First-principles data

DFT-r2SCAN predicts that Zn2GaO2N [Cmc21] has a maximum directional lattice thermal conductivity at room temperature from the Boltzmann transport equation with r2SCAN of 40.19 W m-1 K-1 and a lattice thermal conductivity enhancement on isotopic purification at room temperature (r2SCAN) of 5.7 %.

r2SCAN+rVV10 gives Zn2GeTe4 [#82] (temperature: 300) a maximum directional lattice thermal conductivity at room temperature from the Boltzmann transport equation with r2SCAN of 5.66 W m-1 K-1, a lattice contribution to the thermal conductivity at room temperature (directional average, single isotope per element, r2SCAN + BTE) of 5.17 W m-1 K-1, a four-phonon scattering fraction for heat-carrying modes at room temperature from the Boltzmann transport equation with r2SCAN of 8.5 %, a Λ at κ_cum/κL = 0.5 (r2SCAN phonon BTE, 300 K) of 60.8 nm, an aa component of the lattice thermal conductivity tensor at room temperature (BTE with r2SCAN force constants) of 5.66 W m-1 K-1 and a lattice thermal cond. κ_latt ∥ b (T = 300 K, r2SCAN, Boltzmann eq.) of 5.66 W m-1 K-1.

r2SCAN+rVV10 predicts that sulvanite-type copper tantalum telluride (temperature: 300) has a maximum directional lattice thermal conductivity at room temperature from the Boltzmann transport equation with r2SCAN of 5.04 W m-1 K-1, a lattice contribution to the thermal conductivity at room temperature (directional average, single isotope per element, r2SCAN + BTE) of 5.11 W m-1 K-1, a four-phonon scattering fraction for heat-carrying modes at room temperature from the Boltzmann transport equation with r2SCAN of 8.3 %, a Λ at κ_cum/κL = 0.5 (r2SCAN phonon BTE, 300 K) of 84.7 nm, an aa component of the lattice thermal conductivity tensor at room temperature (BTE with r2SCAN force constants) of 5.04 W m-1 K-1 and a lattice thermal cond. κ_latt ∥ b (T = 300 K, r2SCAN, Boltzmann eq.) of 5.04 W m-1 K-1.

DFT-r2SCAN predicts that sphalerite-type cadmium(II) selenide (temperature: 300, grain: 50) has a maximum directional lattice thermal conductivity at room temperature from the Boltzmann transport equation with r2SCAN of 8.18 W m-1 K-1, a lattice contribution to the thermal conductivity at room temperature (directional average, single isotope per element, r2SCAN + BTE) of 8.44 W m-1 K-1, a four-phonon scattering fraction for heat-carrying modes at room temperature from the Boltzmann transport equation with r2SCAN of 37.3 %, a Λ at κ_cum/κL = 0.5 (r2SCAN phonon BTE, 300 K) of 180.6 nm, an aa component of the lattice thermal conductivity tensor at room temperature (BTE with r2SCAN force constants) of 8.18 W m-1 K-1 and a lattice thermal cond. κ_latt ∥ b (T = 300 K, r2SCAN, Boltzmann eq.) of 8.18 W m-1 K-1. In the lab, CdSe (hexagonal, point group 6mm, P63mc) shows a thermal conductivity of 6.2 W/(m K) (single crystal, in the basal plane, 293 K).

DFT-r2SCAN predicts that ordered In0.5Ga0.5Al4BiSb4 [#156] (temperature: 300) has a maximum directional lattice thermal conductivity at room temperature from the Boltzmann transport equation with r2SCAN of 20.99 W m-1 K-1, a lattice contribution to the thermal conductivity at room temperature (directional average, single isotope per element, r2SCAN + BTE) of 16.86 W m-1 K-1, a four-phonon scattering fraction for heat-carrying modes at room temperature from the Boltzmann transport equation with r2SCAN of 20.8 %, a Λ at κ_cum/κL = 0.5 (r2SCAN phonon BTE, 300 K) of 134.3 nm, an aa component of the lattice thermal conductivity tensor at room temperature (BTE with r2SCAN force constants) of 20.99 W m-1 K-1 and a lattice thermal cond. κ_latt ∥ b (T = 300 K, r2SCAN, Boltzmann eq.) of 20.99 W m-1 K-1.

r2SCAN+rVV10 gives Cs2BeGeTe4 [Fddd] (temperature: 300) a maximum directional lattice thermal conductivity at room temperature from the Boltzmann transport equation with r2SCAN of 0.73 W m-1 K-1, a lattice contribution to the thermal conductivity at room temperature (directional average, single isotope per element, r2SCAN + BTE) of 0.42 W m-1 K-1, a four-phonon scattering fraction for heat-carrying modes at room temperature from the Boltzmann transport equation with r2SCAN of 16.2 %, a Λ at κ_cum/κL = 0.5 (r2SCAN phonon BTE, 300 K) of 3.4 nm, an aa component of the lattice thermal conductivity tensor at room temperature (BTE with r2SCAN force constants) of 0.73 W m-1 K-1 and a lattice thermal cond. κ_latt ∥ b (T = 300 K, r2SCAN, Boltzmann eq.) of 0.29 W m-1 K-1.

DFT-r2SCAN predicts that BeGe2Si3As2 [#115] (temperature: 300) has a maximum directional lattice thermal conductivity at room temperature from the Boltzmann transport equation with r2SCAN of 100.75 W m-1 K-1, a lattice contribution to the thermal conductivity at room temperature (directional average, single isotope per element, r2SCAN + BTE) of 110.38 W m-1 K-1, a four-phonon scattering fraction for heat-carrying modes at room temperature from the Boltzmann transport equation with r2SCAN of 9.0 %, a Λ at κ_cum/κL = 0.5 (r2SCAN phonon BTE, 300 K) of 329.9 nm, an aa component of the lattice thermal conductivity tensor at room temperature (BTE with r2SCAN force constants) of 100.75 W m-1 K-1 and a lattice thermal cond. κ_latt ∥ b (T = 300 K, r2SCAN, Boltzmann eq.) of 100.75 W m-1 K-1.

DFT-r2SCAN predicts that LaGaTeO6 [P312] (temperature: 300) has a maximum directional lattice thermal conductivity at room temperature from the Boltzmann transport equation with r2SCAN of 7.55 W m-1 K-1, a lattice contribution to the thermal conductivity at room temperature (directional average, single isotope per element, r2SCAN + BTE) of 7.22 W m-1 K-1, a four-phonon scattering fraction for heat-carrying modes at room temperature from the Boltzmann transport equation with r2SCAN of 3.9 %, a Λ at κ_cum/κL = 0.5 (r2SCAN phonon BTE, 300 K) of 28.9 nm, an aa component of the lattice thermal conductivity tensor at room temperature (BTE with r2SCAN force constants) of 7.55 W m-1 K-1 and a lattice thermal cond. κ_latt ∥ b (T = 300 K, r2SCAN, Boltzmann eq.) of 7.55 W m-1 K-1.

DFT-r2SCAN predicts that GaP3N6 [#1] (temperature: 300) has a maximum directional lattice thermal conductivity at room temperature from the Boltzmann transport equation with r2SCAN of 53.56 W m-1 K-1, a lattice contribution to the thermal conductivity at room temperature (directional average, single isotope per element, r2SCAN + BTE) of 49.21 W m-1 K-1, a four-phonon scattering fraction for heat-carrying modes at room temperature from the Boltzmann transport equation with r2SCAN of 4.1 %, a Λ at κ_cum/κL = 0.5 (r2SCAN phonon BTE, 300 K) of 381.8 nm, an aa component of the lattice thermal conductivity tensor at room temperature (BTE with r2SCAN force constants) of 45.03 W m-1 K-1 and a lattice thermal cond. κ_latt ∥ b (T = 300 K, r2SCAN, Boltzmann eq.) of 44.94 W m-1 K-1.

DFT-r2SCAN gives YVO4 [I41/amd] (temperature: 300) a maximum directional lattice thermal conductivity at room temperature from the Boltzmann transport equation with r2SCAN of 11.52 W m-1 K-1, a lattice contribution to the thermal conductivity at room temperature (directional average, single isotope per element, r2SCAN + BTE) of 9.30 W m-1 K-1, a four-phonon scattering fraction for heat-carrying modes at room temperature from the Boltzmann transport equation with r2SCAN of 7.6 %, a Λ at κ_cum/κL = 0.5 (r2SCAN phonon BTE, 300 K) of 23.1 nm, an aa component of the lattice thermal conductivity tensor at room temperature (BTE with r2SCAN force constants) of 8.18 W m-1 K-1 and a lattice thermal cond. κ_latt ∥ b (T = 300 K, r2SCAN, Boltzmann eq.) of 8.18 W m-1 K-1. In the lab, YVO4 (I41/amd) shows a thermal conductivity of 8.9 W/(m K) (in the basal plane, 295 K, quasi-one-dimensional flash method).

DFT-r2SCAN predicts that MgAs2O6 [#162] (temperature: 300, grain: 20) has a maximum directional lattice thermal conductivity at room temperature from the Boltzmann transport equation with r2SCAN of 24.77 W m-1 K-1, a lattice contribution to the thermal conductivity at room temperature (directional average, single isotope per element, r2SCAN + BTE) of 19.81 W m-1 K-1, a four-phonon scattering fraction for heat-carrying modes at room temperature from the Boltzmann transport equation with r2SCAN of 4.0 %, a Λ at κ_cum/κL = 0.5 (r2SCAN phonon BTE, 300 K) of 44.9 nm, an aa component of the lattice thermal conductivity tensor at room temperature (BTE with r2SCAN force constants) of 24.77 W m-1 K-1 and a lattice thermal cond. κ_latt ∥ b (T = 300 K, r2SCAN, Boltzmann eq.) of 24.77 W m-1 K-1.

DFT-r2SCAN gives KSbO3 [R-3] (temperature: 300) a maximum directional lattice thermal conductivity at room temperature from the Boltzmann transport equation with r2SCAN of 8.19 W m-1 K-1, a lattice contribution to the thermal conductivity at room temperature (directional average, single isotope per element, r2SCAN + BTE) of 6.40 W m-1 K-1, a four-phonon scattering fraction for heat-carrying modes at room temperature from the Boltzmann transport equation with r2SCAN of 5.3 %, a Λ at κ_cum/κL = 0.5 (r2SCAN phonon BTE, 300 K) of 38.5 nm, an aa component of the lattice thermal conductivity tensor at room temperature (BTE with r2SCAN force constants) of 8.19 W m-1 K-1 and a lattice thermal cond. κ_latt ∥ b (T = 300 K, r2SCAN, Boltzmann eq.) of 8.19 W m-1 K-1.